formula & space group & functional & result & observed \\
\hline
LaOS & Cmce, orthorhombic & r2SCAN & calculated minimum direct energy gap 2.36 eV & - \\
SnPbTeO$_{6}$ & P$\bar{3}$1c, trigonal & HSE06 & calculated minimum direct energy gap 3.64 eV & - \\
Sc$_{4}$Sr$_{3}$O$_{9}$ & R3, rhombohedral & r2SCAN & calculated minimum direct energy gap 4.12 eV & - \\
AlYSe$_{3}$ & Pm, monoclinic & HSE06 & calculated minimum direct energy gap 2.56 eV & - \\
MoZrO$_{5}$ & C2/c, monoclinic & HSE06 & calculated minimum direct energy gap 3.68 eV; calculated electronic band gap E$_{g}$ with SOC included 3.64 eV; ρ$_{calc}$ 3.63 g/cm3 & - \\
orthorhombic CeBaO$_{3}$ & Pnma, orthorhombic & HSE06 & calculated minimum direct energy gap 4.18 eV; ρ$_{calc}$ 6.39 g/cm3; signed distance to the hull of all other phases (positive above) -39 meV/atom & band gap = 4.1 eV (optical absorption), density = 6.355 g/cm³ (perovskite type, X-ray cell volume) \\
Sb$_{2}$S$_{3}$ & R$\bar{3}$m, rhombohedral & HSE06+D3 & calculated minimum direct energy gap 0.59 eV; calculated electronic band gap E$_{g}$ with SOC included 0.48 eV; ρ$_{calc}$ 4.90 g/cm3; signed distance to the hull of all other phases (positive above) 87 meV/atom & Sb2S3 (Pnma): smallest direct gap = 1.72 eV (single crystal, direct, optical absorption), density = 4.6 g/cm³ (293 K); Sb2S3 (orthorhombic, Pnma): band gap = 1.7 eV (300 K) \\
hexagonal perovskite Nb$_{4}$Ba$_{5}$O$_{15}$ & - & HSE06 & calculated minimum direct energy gap 4.26 eV; calculated electronic band gap E$_{g}$ with SOC included 4.23 eV; ρ$_{calc}$ 6.28 g/cm3; signed distance to the hull of all other phases (positive above) -21 meV/atom & smallest direct gap = 3.9 eV (powder, diffuse reflectance), band gap = 3.85 eV (layered perovskite) \\
CdBa$_{2}$S$_{3}$ & Pnma, orthorhombic & HSE06 & calculated minimum direct energy gap 3.16 eV & - \\
Ni$_{2}$CaF$_{6}$ & P$\bar{3}$1m, trigonal & r2SCAN+U & calculated minimum direct energy gap 5.29 eV & - \\
SnSi$_{3}$O$_{8}$ & Immm, orthorhombic & HSE06 & calculated minimum direct energy gap 5.70 eV & - \\
BiLa$_{3}$O$_{6}$ & P2$_{1}$/c, monoclinic & HSE06 & calculated minimum direct energy gap 4.20 eV; calculated electronic band gap E$_{g}$ with SOC included 4.14 eV & - \\
Zn$_{2}$Si$_{2}$As$_{3}$P & C2, monoclinic & HSE06 & calculated minimum direct energy gap 1.77 eV; calculated electronic band gap E$_{g}$ with SOC included 1.72 eV & - \\
pyrochlore Sn$_{2}$Bi$_{2}$O$_{7}$ & - & HSE06 & calculated minimum direct energy gap 4.21 eV; calculated electronic band gap E$_{g}$ with SOC included 3.36 eV & Sn2Bi2O7 (phase not stated): optical gap = 2.79 eV (powder, direct-transition Tauc plot, UV-vis diffuse reflectance) \\
Ga$_{3}$Sc$_{2}$Gd$_{3}$O$_{12}$ garnet & - & HSE06 & calculated minimum direct energy gap 5.36 eV; calculated electronic band gap E$_{g}$ with SOC included 5.32 eV & band gap = 6.4 eV (garnet, 298 K) \\
chalcopyrite GaCuS$_{2}$ & I$\bar{4}$2d, tetragonal & B3LYP & calculated minimum direct energy gap 2.18 eV; calculated electronic band gap E$_{g}$ with SOC included 2.18 eV; ρ$_{calc}$ 4.13 g/cm3; signed distance to the hull of all other phases (positive above) -92 meV/atom & band gap = 2.43 eV, band gap = 2.53 eV, density = 4.45 g/cm³ (single crystal) \\
matlockite-type BaClF & P4/nmm, tetragonal & HSE06 & calculated minimum direct energy gap 6.80 eV & - \\
SrZrTeO6 & P312 & HSE06 & calculated minimum direct energy gap 4.62 eV & - \\
ZnGaPS & R3m & HSE06 & calculated minimum direct energy gap 2.77 eV; ρ$_{calc}$ 4.06 g/cm3; signed distance to the hull of all other phases (positive above) 28 meV/atom & - \\
SnCaBa & Pnma, orthorhombic & r2SCAN & calculated minimum direct energy gap 0.54 eV & - \\
MgZrO3 & R3c & r2SCANh & calculated minimum direct energy gap 6.26 eV; ρ$_{calc}$ 4.76 g/cm3; signed distance to the hull of all other phases (positive above) 50 meV/atom & - \\
Sn$_{2}$MnLa$_{6}$S$_{14}$ & P3, trigonal & HSE06 & calculated minimum direct energy gap 2.81 eV & - \\
YPO$_{4}$ & P6$_{4}$22, hexagonal & HSE06 & calculated minimum direct energy gap 7.26 eV; calculated electronic band gap E$_{g}$ with SOC included 7.26 eV & YPO4 (I41/amd): optical gap = 8.55 eV (powder, 7 K, exciton peak in VUV luminescence excitation spectrum) \\
Sn$_{3}$SrS$_{4}$ & Pm, monoclinic & HSE06 & calculated minimum direct energy gap 1.15 eV & - \\
AlSiTe3 & P-31m & HSE06 & calculated minimum direct energy gap 1.86 eV & - \\
TiNaCsO$_{3}$ & Cmcm, orthorhombic & HSE06 & calculated minimum direct energy gap 5.23 eV & - \\
E-type Gd$_{2}$Si$_{2}$O$_{7}$ & Pnma, orthorhombic & HSE06 & calculated minimum direct energy gap 6.87 eV & - \\
cubic antiperovskite Mg$_{3}$SbN & - & HSE06 & calculated minimum direct energy gap 1.56 eV; calculated electronic band gap E$_{g}$ with SOC included 1.26 eV; ρ$_{calc}$ 4.24 g/cm3; signed distance to the hull of all other phases (positive above) -50 meV/atom & Mg3SbN (Pm-3m): smallest direct gap = 1.3 eV (film, 295 K, optical absorption onset) \\
CrSF & Pmmn, orthorhombic & HSE06 & calculated minimum direct energy gap 1.58 eV & - \\
AuMgF$_{5}$ & C2/c, monoclinic & HSE06 & calculated minimum direct energy gap 4.36 eV; calculated electronic band gap E$_{g}$ with SOC included 4.25 eV & - \\
FeCuCa$_{2}$O$_{3}$Se & P4/nmm, tetragonal & HSE06 & calculated minimum direct energy gap 2.19 eV; calculated electronic band gap E$_{g}$ with SOC included 2.13 eV & - \\
TlAs$_{3}$O$_{8}$ & P$\bar{3}$, trigonal & HSEsol & calculated minimum direct energy gap 4.88 eV; calculated electronic band gap E$_{g}$ with SOC included 3.84 eV; ρ$_{calc}$ 5.32 g/cm3; signed distance to the hull of all other phases (positive above) 25 meV/atom & - \\